Simulation summary

Crystal & Space group & System & Functional & Remark & Result & observed \\
\hline
NaInTe2 & No. 140 & - & HSE06, corrected for spin-orbit coupling & - & formation energy from the elements -0.70 eV/atom & - \\
Cs2ZnGe3Te8 & No. 19 & - & revTPSS & - & cell parameter a 8.212 Å; b-axis length 13.373 Å; c-axis length 18.870 Å & a = 8.134, b = 13.114, c = 18.826 Å (293 K, diffraction, on the paper's own axes) \\
B1 rubidium chloride & - & - & vdW-DF-cx & - & isotropic shear modulus 8.00 GPa; isotropic modulus of elasticity E 20.5 GPa; aggregate Poisson's ratio 0.279; elastic stiffness coefficient c11 38.7 GPa; elastic stiffness coefficient c12 3.7 GPa; elastic stiffness coefficient c13 3.7 GPa & shear modulus = 7.75 GPa (rock salt, 298 K, Hill average of single-crystal elastic constants, ultrasonic pulse), Young's modulus = 19.73 GPa (NaCl structure, polycrystal, 298 K, Voigt-Reuss-Hill average of single-crystal constants, from single-crystal elastic constants), Poisson's ratio = 0.29 (cubic, polycrystal, 293 K), C11 = 36.3 GPa (rock salt, single crystal), C12 = 6.3 GPa (rocksalt) \\
titanium carbosilicide & No. 194 & - & LDA & - & elastic stiffness coefficient c33 386 GPa; elastic stiffness coefficient c44 171 GPa; elastic stiffness coefficient c66 151 GPa & - \\
rock salt europium sulphide & No. 225 & - & HSE06 & - & elastic stiffness coefficient c33 121 GPa; elastic stiffness coefficient c44 28.2 GPa; elastic stiffness coefficient c66 28.2 GPa & C44 = 27 GPa (ultrasonic velocity) \\
Eu & Im-3m & - & BLYP & - & volume per atom 44.3 Å3/atom & - \\
chalcopyrite cadmium germanium diarsenide & No. 122 & - & r²SCAN & - & calculated minimum vertical gap between the valence and conduction bands 0.10 eV & band gap = 0.53 eV \\
farringtonite magnesium orthophosphate & - & - & r²SCAN+D4 & - & cell parameter a 5.077 Å; b-axis length 8.169 Å; c-axis length 8.815 Å; crystallographic angle β 121.15 ° & a = 5.077, b = 8.231, c = 8.833 Å (monoclinic alpha phase, powder XRD, on the paper's own axes) \\
K2ZnSn2Se6 & No. 130 & - & revPBE+D3 & - & cell parameter a 8.062 Å; c-axis length 19.457 Å & a = 8.151, c = 19.57 Å (293 K, diffraction) \\
zircon dysprosium orthovanadate & - & - & BLYP & - & elastic stiffness coefficient c33 283 GPa; elastic stiffness coefficient c44 44.2 GPa; elastic stiffness coefficient c66 19.9 GPa & C66 = 15 GPa (tetragonal I4_1/amd, 298 K, Brillouin scattering) \\
magnetite (triiron tetraoxide) & - & - & r²SCANh & - & calculated band gap 0.13 eV & - \\
1T-iron diiodide & - & at the r2SCAN+U+rVV10 geometry & PBE0 & - & calculated band gap 3.19 eV & - \\
indium monoiodide & No. 63 & lattice parameters and atomic positions from r2SCAN+rVV10 & an optimally tuned hybrid with spin-orbit coupling & - & calculated band gap 1.57 eV & - \\
Co2TiSi & No. 225 & - & revTPSS & - & formation energy from the elements -0.77 eV/atom & formation enthalpy = -245.6 kJ/mol (powder, 298 K, high-temperature direct synthesis calorimetry) \\
TaCl3 & C2/m & - & RPBE & - & volume per atom 30.4 Å3/atom & TaCl3 (Fd-3m): volume = 41.17 Å³/atom (diffraction) \\
hexagonal copper(II) sulphide & - & - & B3LYP & the same as without the splitting, since it is a metal in B3LYP & highest Γ phonon frequency (with NAC) 475 cm⁻¹ & - \\
Ba3V4O13 & C2/c & - & PBE+D3 & - & volume per atom 16.9 Å3/atom & volume = 16.68 Å³/atom (diffraction) \\
KAg2SbS3 & No. 2 & - & PBEsol & - & cell parameter a 6.682 Å; b-axis length 9.315 Å; c-axis length 10.791 Å; lattice angle α 90.76 °; crystallographic angle β 92.99 °; lattice angle γ 90.63 ° & - \\
TbPO4 & I41/amd & - & MS2 & - & volume per atom 12.0 Å3/atom & volume = 12.18 Å³/atom (diffraction) \\
AlB2-type chromium diboride & - & - & vdW-DF-cx & - & elastic stiffness coefficient c33 442 GPa; elastic stiffness coefficient c44 159 GPa; elastic stiffness coefficient c66 236 GPa & C33 = 343.3 GPa (single crystal, 300 K, rectangular parallelepiped resonance), C44 = 143.1 GPa (single crystal, 300 K, rectangular parallelepiped resonance), C66 = 233.2 GPa (single crystal, 300 K, rectangular parallelepiped resonance) \\
delafossite copper(I) chromite & - & - & r²SCAN+D3 & - & spin moment at the Cr site 2.39 μ_B & ordered moment = 2.8 μB (for Cr, give or take 0.2, the largest moment of an elliptical helix, at 5 K, by neutron diffraction, on a single crystal) \\
livingstonite (HgSb4S8) & - & lattice parameters and atomic positions from r2SCAN+rVV10 & PBE0 & - & calculated minimum vertical gap between the valence and conduction bands 2.48 eV & - \\
C15 TaCo2 & No. 227 & - & optB88-vdW & - & formation energy from the elements -0.23 eV/atom & - \\
magnesium thioindate & No. 74 & - & HSE06 & - & formation energy from the elements -0.95 eV/atom & - \\